Computed values

Formula & Space group & System & experiment & Functional & Remark & Result \\
\hline
Zr$_5$TaSi$_4$ & No. 83 & - & - & DFT-r2SCAN & - & lattice parameter a 6.976 Å; c 3.734 Å; volumetric mass density 6.848 g/cm3; average distance from each atom to its closest neighbor 2.619 Å; smallest first-neighbour distance of silicon 2.437 Å; maximum distance from Si to its first-shell neighbors 2.852 Å \\
PbSnO$_3$ & No. 227 & under 6 GPa & - & DFT-HSE06 & - & DOS within ~0.4 eV of E$_F$ 0.329 states/eV per atom \\
Zr$_4$V$_2$Ge$_5$ & No. 72 & - & - & PET-OMat-S (machine-learned potential) & without LO-TO splitting & highest optical phonon frequency at Γ 290 cm-1 \\
SbO2 & C2/c & on the lattice of BiO2 & unstrained SbO2 (Pna21): band gap = 3.26 eV (powder, UV-vis absorption at room temperature) & evGW0@r²SCAN & - & calculated band gap E$_g$ 3.34 eV \\
Ni$_2$CuSe$_6$ & No. 12 & - & - & DFT-PBEsol & - & DOS within ~0.2 eV of E$_F$ 0.542 states/eV per atom; arithmetic mean of the Voigt and Reuss shear moduli 23.50 GPa; E$_{Hill}$ 63.46 GPa; VRH Poisson's ratio 0.350; longitudinal wave velocity of the polycrystalline aggregate 3.833 km s⁻¹; transverse elastic wave velocity in the polycrystal 1.839 km s⁻¹ \\
CsH$_3$Zn$_2$S$_2$O$_{10}$ & No. 12 & - & - & DFT-PBEsol & - & hole effective mass (harmonic mean over directions) 2.150 m0; arithmetic mean of the Voigt and Reuss shear moduli 17.36 GPa; E$_{Hill}$ 42.56 GPa; VRH Poisson's ratio 0.226; longitudinal wave velocity of the polycrystalline aggregate 3.705 km s⁻¹ \\
y-Y$_2$Si$_2$O$_7$ & - & [001], [010] shear strain component = +2.25% & - & DFT-HSE06 & - & calculated direct band gap 7.177 eV \\
La4SbP2Se & P2/m & - & - & DFT-HSE06 & - & volume per atom 29.4 A^3/atom \\
FePt$_2$Zn & No. 123 & (001) in-plane biaxial strain of +1.2% & - & MACE-MPA-0 (machine-learned potential) & - & volume per atom 14.5 A^3/atom \\
AgCu$_3$ & No. 12 & +2.4% biaxial (001) strain at constant perpendicular cell length & - & EAM (force field) & - & E$_{strained}$ − E$_{unstrained}$ 14.54 meV/atom; avg. in-plane stress (+ = tension) 6.795 GPa \\
FePt$_3$Ni$_8$ & No. 10 & - & - & DFT-r2SCAN & - & DOS within ~0.4 eV of E$_F$ 0.974 states/eV per atom; spin polarization near E$_F$ -66.17 %; highest spin magnetic moment among all atomic sites 3.220 Bohr magnetons \\
SnF$_4$ & No. 15 & - & SnF4 (I4/mmm): density = 4.78 g/cm³ (292 K) & r²SCAN+D3(BJ) & - & volumetric mass density 5.918 g/cm3; average distance from each atom to its closest neighbor 2.014 Å; lattice parameter a 6.583 Å; lattice constant b 4.868 Å; c 6.835 Å; interaxial angle β in the conventional cell 93.82 degrees \\
BaLaAl$_2$O$_6$ & No. 123 & - & - & MS2 & - & DOS within ~0.2 eV of E$_F$ 0.720 states/eV per atom \\
RaCaScNbO$_6$ & No. 216 & - & - & LAK & doubtful & conduction-band effective mass 0.71 m0 \\
moissanite-6H (SiC) & - & [1$\bar{1}$00], [11$\bar{2}$0] shear strain component = +0.75% & SiC (6H, P63mc): hole mass = 1 m_e (p-type, Hall measurements) & DFT-r2SCAN & - & hole effective mass (harmonic mean over directions) 0.603 m0; median optical excitation energy 8.017 eV; E$_{strained}$ − E$_{unstrained}$ 0.379 meV/atom; shearing stress (τ) 1.558 GPa \\
MnSn2 & I4/mcm & +2.4% uniaxial strain along [001] & - & PBEsol+DMFT & - & largest lasting magnetic moment of any d shell in the paramagnetic regime 2.265 Bohr magnetons; largest instantaneous d-shell magnetic moment 2.807 Bohr magnetons \\
Sc$_5$Pt$_4$Li & No. 123 & - & - & MACE-MPA-0 (machine-learned potential) & - & volume per atom 18.3 A^3/atom \\
ZrMnPd$_6$ & No. 123 & - & - & PET-OMat-S (machine-learned potential) & - & bulk modulus B 145 GPa \\
Hf$_3$S$_5$Se & No. 8 & [010], [100] shear strain component = +0.75% & unstrained Hf3S5Se (alloy, P-3m1): band gap = 1.73 eV (300 K, optical absorption edge) & DFT (LDA) & - & calculated band gap E$_g$ 0.76 eV \\
Ni3PtAg5 & Imm2 & no spin & - & vdW-DF-C09 & doubtful: it includes the strain energy of another functional's geometry & energy with respect to the ferromagnetically initialized state 3.41 meV per Ni atom \\
CdBr$_3$ & No. 5 & - & - & DFT (LDA) & - & calculated band gap E$_g$ 2.08 eV \\
Rb2CuPo2 & Ibam & - & - & DFT-r2SCAN & - & maximum distance from Po to its first-shell neighbors 2.713 Å \\
AuBi & No. 194 & - & - & DFT-PBEsol & - & enthalpy of formation -0.06 eV/atom \\
TiRuBr6 & P-31m & +1% biaxial strain in the (0001) plane & - & r²SCAN+rVV10 & - & out-of-plane strain normal to (0001) -0.206 % \\